First-principles data

PET-OMAD-S+D3(BJ) (machine-learned potential) predicts that Mg6ZnO7 (R-3m) (+1% biaxial strain in the (11-20) plane) has an E(ε) − E(0) of 2.255 meV per atom and an average in-plane stress (σ_xx + σ_yy)/2 (tensile > 0) of 3.918 GPa. GGA-PBE predicts that ScGaO3 (#155) (fixed ScAlO3 cell) (remark: doubtful) has a hole eff. mass (directional harmonic avg.) of 2.429 m_e. mBJ predicts that In4Ga3As3Sb4 (Cm) has an electron band mass of 0.04 m_e. GGA-PBEsol predicts that KBe2BO3F2 (#155) (at a pressure of 20 GPa) has a computed direct gap E_g,dir of 8.390 eV. Experimentally, KBe2BO3F2 (R32) at ambient pressure has an optical gap of 8.43 eV (UV absorption edge). GGA-PBE gives ZrTi3Si4 (Pmm2) (at 15 GPa) a mean atomic volume of 14.0 Å³ per atom. GFN1-xTB (tight binding) gives α-PbO2-type TiO2 (+1.5% biaxial (100) strain at constant perpendicular cell length) (remark: doubtful) an electron band mass of 4.39 m_e. As measured, unstrained TiO2 (anatase, I41/amd) has an electron mass of 1 m_e (single crystal). MEAM (force field) predicts that Fe2CoNi (#123) (biaxial ε_∥ = -0.75%, (001) plane) has a mean atomic volume of 11.5 Å³ per atom. vdW-DF-cx predicts that ScKH2F2 (R3m) has an electron band mass of 7.09 m_e.